DFT results

InSc<sub>2</sub>YN<sub>4</sub> (space group I-4m2), +0.75% biaxial strain in the (001) plane
functional: DFT-r2SCAN
lattice constant a: 4.690 Å
lattice constant c: 9.230 Å
density: 5.719 g/cm³
mean distance to the nearest neighbour: 2.250 Å
shortest distance from Y to its first shell of neighbours: 2.347 Å
longest distance from Y to its first shell of neighbours: 2.390 Å

GaScN<sub>2</sub> (space group P3m1), +4.5% biaxial strain in the (11-20) plane
functional: DFT-PBEsol
lattice constant a: 3.447 Å
lattice constant c: 5.470 Å
density: 4.385 g/cm³
mean distance to the nearest neighbour: 2.013 Å
shortest distance from Ga to its first shell of neighbours: 1.986 Å
longest distance from Ga to its first shell of neighbours: 2.100 Å

SnPt<sub>2</sub>Li (space group P6<sub>3</sub>/mmc)
functional: DFT-r2SCAN
lattice constant a: 4.465 Å
lattice constant c: 8.169 Å
density: 12.14 g/cm³
mean distance to the nearest neighbour: 2.685 Å
shortest distance from Li to its first shell of neighbours: 2.732 Å
longest distance from Li to its first shell of neighbours: 3.289 Å

ScBiO<sub>3</sub> (space group R-3c)
functional: DFT-r2SCAN
lattice constant a: 5.739 Å
lattice constant c: 13.78 Å
density: 7.652 g/cm³
mean distance to the nearest neighbour: 2.136 Å

TiSiO<sub>4</sub> (space group Cmmm)
functional: DFT-PBE
lattice constant a: 6.296 Å
lattice constant b: 6.360 Å
lattice constant c: 2.805 Å
density: 4.138 g/cm³
mean distance to the nearest neighbour: 1.840 Å
shortest distance from Ti to its first shell of neighbours: 1.927 Å

rhombohedral AlBiO<sub>3</sub>, -2% biaxial strain in the (0001) plane
functional: DFT-PBEsol
lattice constant a: 5.267 Å
lattice constant c: 13.43 Å
density: 8.771 g/cm³
mean distance to the nearest neighbour: 1.959 Å
shortest distance from Al to its first shell of neighbours: 1.865 Å
longest distance from Al to its first shell of neighbours: 1.945 Å
measured: unstrained AlBiO3 (R3c): a = 5.375, c = 13.391 Å (powder); unstrained AlBiO3 (perovskite, R3c): density = 8.201 g/cm³ (from unit-cell volume)

GaYN<sub>2</sub> (space group P3m1), +2.4% biaxial strain in the (0001) plane
functional: DFT-PBEsol
lattice constant a: 3.604 Å
lattice constant c: 5.284 Å
density: 5.213 g/cm³
mean distance to the nearest neighbour: 2.030 Å
shortest distance from Y to its first shell of neighbours: 2.169 Å
longest distance from Y to its first shell of neighbours: 2.318 Å

CuInH<sub>2</sub>O<sub>2</sub> (space group C2)
functional: DFT-PBEsol
lattice constant a: 8.342 Å
lattice constant b: 5.733 Å
lattice constant c: 2.854 Å
density: 5.167 g/cm³
mean distance to the nearest neighbour: 1.368 Å
β of the conventional cell: 90.66 °

NiPtCoFe (space group Pmmm)
functional: DFT-PBEsol
lattice constant a: 3.591 Å
lattice constant b: 3.615 Å
lattice constant c: 3.695 Å
density: 12.76 g/cm³
mean distance to the nearest neighbour: 2.548 Å

PbHgSSe (space group R3m), at 4 GPa
functional: DFT-PBEsol
lattice constant a: 4.049 Å
lattice constant c: 19.34 Å
density: 9.410 g/cm³
mean distance to the nearest neighbour: 2.786 Å
shortest distance from Se to its first shell of neighbours: 2.812 Å
longest distance from Se to its first shell of neighbours: 2.952 Å

SnZn<sub>2</sub>GeN<sub>4</sub> (space group Pc), +0.75% uniaxial strain along [001]
functional: DFT-PBE
lattice constant a: 5.393 Å
lattice constant b: 6.653 Å
lattice constant c: 5.742 Å
density: 6.096 g/cm³
mean distance to the nearest neighbour: 1.971 Å
shortest distance from N to its first shell of neighbours: 1.882 Å

AgAuNi<sub>2</sub> (space group Pmm2)
functional: DFT-PBEsol
lattice constant a: 2.717 Å
lattice constant b: 4.321 Å
lattice constant c: 4.706 Å
density: 12.69 g/cm³
mean distance to the nearest neighbour: 2.661 Å

CrTi2VC4 (space group C2/m), -0.8% biaxial strain in the (100) plane
functional: DFT-r2SCAN
lattice constant a: 9.951 Å
lattice constant b: 2.946 Å
lattice constant c: 5.108 Å
density: 5.552 g/cm³
mean distance to the nearest neighbour: 2.080 Å
shortest distance from Ti to its first shell of neighbours: 2.128 Å

CoPd<sub>5</sub>Si<sub>2</sub>Ge (space group Amm2), -3% uniaxial strain along [100]
functional: DFT-PBEsol
lattice constant a: 3.473 Å
lattice constant b: 11.23 Å
lattice constant c: 6.297 Å
density: 9.730 g/cm³
mean distance to the nearest neighbour: 2.387 Å
shortest distance from Ge to its first shell of neighbours: 2.340 Å

TiZrSi<sub>4</sub> (space group Amm2), +1% biaxial strain in the (001) plane
functional: DFT-PBEsol
lattice constant a: 3.644 Å
lattice constant b: 3.630 Å
lattice constant c: 13.91 Å
density: 4.539 g/cm³
mean distance to the nearest neighbour: 2.547 Å
shortest distance from Si to its first shell of neighbours: 2.415 Å

FeMnC<sub>2</sub>O<sub>6</sub> (space group R-3)
functional: DFT-PBE
lattice constant a: 4.766 Å
lattice constant c: 15.56 Å
density: 3.757 g/cm³
mean distance to the nearest neighbour: 1.476 Å

NiBrI (space group R3m), +1.5% biaxial strain in the (0001) plane
functional: PBE+D3(BJ)
lattice constant a: 3.840 Å
lattice constant c: 18.11 Å
density: 5.720 g/cm³
mean distance to the nearest neighbour: 2.627 Å
shortest distance from I to its first shell of neighbours: 2.678 Å
longest distance from I to its first shell of neighbours: 2.678 Å

SnVS<sub>2</sub>Se<sub>2</sub> (space group P3m1)
functional: PBE+D3(BJ)
lattice constant a: 3.555 Å
lattice constant c: 11.54 Å
density: 5.150 g/cm³
mean distance to the nearest neighbour: 2.521 Å
shortest distance from Se to its first shell of neighbours: 2.560 Å
longest distance from Se to its first shell of neighbours: 2.652 Å

Ga<sub>3</sub>InCu<sub>4</sub>O<sub>8</sub> (space group P-3m1), +1.5% biaxial strain in the (0001) plane
functional: DFT-PBE
lattice constant a: 3.150 Å
lattice constant c: 23.11 Å
density: 5.904 g/cm³
mean distance to the nearest neighbour: 1.920 Å
shortest distance from Cu to its first shell of neighbours: 1.862 Å
longest distance from Cu to its first shell of neighbours: 1.865 Å

kesterite ZnCu<sub>2</sub>SiSe<sub>4</sub>
functional: DFT-PBEsol
lattice constant a: 5.528 Å
lattice constant c: 10.92 Å
density: 5.340 g/cm³
mean distance to the nearest neighbour: 2.352 Å
measured: ZnCu2SiSe4 (orthorhombic, Pmn21): density = 5.22 g/cm³ (experimental density)

NiFeO<sub>2</sub> (space group P4/mmm)
functional: DFT-PBEsol
lattice constant a: 2.983 Å
lattice constant c: 4.156 Å
density: 6.581 g/cm³
mean distance to the nearest neighbour: 2.078 Å

Bi2TiFeO6 (bismuth titanium iron oxide) (space group #38)
functional: DFT-PBE
lattice constant a: 7.160 Å
lattice constant b: 6.328 Å
lattice constant c: 6.886 Å
density: 6.575 g/cm³
mean distance to the nearest neighbour: 1.938 Å
shortest distance from Ti to its first shell of neighbours: 1.808 Å

KH2PO3S (space group Cm), +2% biaxial strain in the (100) plane
functional: DFT-PBEsol
lattice constant a: 6.376 Å
lattice constant b: 6.380 Å
lattice constant c: 6.025 Å
density: 2.187 g/cm³
mean distance to the nearest neighbour: 1.506 Å
shortest distance from K to its first shell of neighbours: 2.842 Å
measured: KH2PO3S (Cm): a = 6.549, b = 6.317, c = 5.894 Å (293 K, X-ray diffraction, on the paper's own axes)

AlInO<sub>3</sub> (space group Pm-3m), at 9 GPa
functional: DFT-PBE
lattice constant a: 3.656 Å
density: 6.448 g/cm³
mean distance to the nearest neighbour: 1.980 Å
shortest distance from In to its first shell of neighbours: 2.585 Å
longest distance from In to its first shell of neighbours: 2.585 Å
change in volume: -4.449 %

TaMo3S5Se3 (space group P3m1)
functional: r²SCAN+D3(BJ)
lattice constant a: 3.258 Å
lattice constant c: 25.08 Å
density: 6.237 g/cm³
mean distance to the nearest neighbour: 2.461 Å
shortest distance from S to its first shell of neighbours: 2.412 Å
longest distance from S to its first shell of neighbours: 2.456 Å

AuInSi (space group I4mm)
functional: DFT-PBEsol
lattice constant a: 3.125 Å
lattice constant c: 11.71 Å
density: 9.870 g/cm³
mean distance to the nearest neighbour: 2.808 Å

MnTiO4 (space group Cmmm), +0.8% biaxial strain in the (100) plane
functional: DFT (LDA)
lattice constant a: 6.261 Å
lattice constant b: 6.383 Å
lattice constant c: 2.887 Å
density: 4.801 g/cm³
mean distance to the nearest neighbour: 1.882 Å
shortest distance from O to its first shell of neighbours: 1.873 Å

Au<sub>6</sub>Cs<sub>4</sub>S<sub>5</sub> (space group P31m)
functional: DFT-PBEsol
lattice constant a: 10.26 Å
lattice constant c: 5.334 Å
density: 6.402 g/cm³
mean distance to the nearest neighbour: 2.633 Å
measured: a = 10.243 Å (single crystal, single-crystal X-ray diffraction)

TiSi<sub>5</sub>C<sub>6</sub> (space group P3m1)
functional: DFT-PBEsol
lattice constant a: 3.108 Å
lattice constant c: 15.43 Å
density: 3.351 g/cm³
mean distance to the nearest neighbour: 1.899 Å

ZnHgS<sub>2</sub> (space group P3m1)
functional: DFT (LDA)
lattice constant a: 3.906 Å
lattice constant c: 32.67 Å
density: 6.349 g/cm³
mean distance to the nearest neighbour: 2.370 Å
shortest distance from Hg to its first shell of neighbours: 2.463 Å
longest distance from Hg to its first shell of neighbours: 2.503 Å

CoNiGeSi (space group P21), -0.8% biaxial strain in the (001) plane
functional: DFT-PBE
lattice constant a: 4.540 Å
lattice constant b: 4.518 Å
lattice constant c: 4.627 Å
density: 7.641 g/cm³
mean distance to the nearest neighbour: 2.362 Å
shortest distance from Ni to its first shell of neighbours: 2.352 Å

Ni<sub>2</sub>PdPtSi<sub>4</sub> (space group Pm)
functional: DFT-PBE
lattice constant a: 5.418 Å
lattice constant b: 3.463 Å
lattice constant c: 5.883 Å
density: 7.991 g/cm³
mean distance to the nearest neighbour: 2.362 Å
β of the conventional cell: 90.05 °